Calculated properties

| compound | space group | case | method | remark | result | experiment |
|---|---|---|---|---|---|---|
| Pt2CuTi | P4/mmm | at 16 GPa | PBE | - | density of states within about 0.2 eV of the Fermi level 0.952 states/eV per atom; mean Fermi velocity 2.523 10⁵ m/s | - |
| TaNbO4 | Pmmm | -2.4% uniaxial strain along [010] | vdW-DF-C09 | - | density of states within about 0.4 eV of the Fermi level 0.457 states/eV per atom | - |
| Ba2SnTiO6 | P4/mmm | - | PBEsol | - | formation energy -2.77 eV per atom | - |
| Mg₆As₃Bi | R3̄m | +1.5% biaxial strain parallel to (0001), zero out-of-plane strain | rSCAN | - | density of states within about 0.2 eV of the Fermi level 0.089 states/eV per atom | - |
| Rh3Se8 | R-3 | - | PBE | - | density of states within about 0.4 eV of the Fermi level 0.287 states/eV per atom | - |
| HgTaO₃ | Pm3̄m | - | PBE | without LO-TO splitting | highest zone-center phonon 451 cm⁻¹ | - |
| Al7N2P3As2 | Cm | - | LDA | - | formation energy -0.71 eV per atom | - |
| Si2N2O | Cmc21 | +3% biaxial strain in the (001) plane | LDA | without LO-TO splitting | highest zone-center phonon 1012 cm⁻¹ | - |
| ordered MoS₀.₂₅Se₁.₇₅ | Pm | +2.4% uniaxial strain parallel to [100] | HSE06@PBE | - | calculated smallest direct gap 1.518 eV | - |
| Mn₆AuInC₂ | P4/mmm | - | MACE-MPA-0 (machine-learned potential) | - | shear modulus (Hill average) 78.08 GPa; Young's modulus (Hill average) 196.2 GPa; elastic constant C11 236.4 GPa; elastic constant C12 82.32 GPa; elastic constant C13 83.51 GPa; elastic constant C33 235.1 GPa | - |
| Sr₂HfSnO₆ | I4/m | - | PBEsol | doubtful | hole mass (harmonic mean over directions) 2.071 m_e | - |
| RbCuFeO₂ | C2/m | - | PBE+U | - | largest spin moment on one atom 3.670 μB | - |
| CuBr | P63mc | on the lattice of CuCl | HSE06 | - | calculated smallest direct gap 2.412 eV | unstrained CuBr (cubic, F-43m): band gap = 2.94 eV (300 K, direct) |
| wurtzite ZnO | P63mc | - | PBE+D3(BJ) | - | volume 12.1 Å³ per atom | volume = 11.90 Å³/atom (293 K, diffraction) |
| Mn3SO6 | R-3 | - | CHGNet 0.3.0 (machine-learned potential) | not the ground state | volume 11.0 Å³ per atom | - |
| LiIO₃ | P6₃ | +3% uniaxial strain parallel to [0001] | r²SCAN | - | calculated smallest direct gap 3.981 eV | - |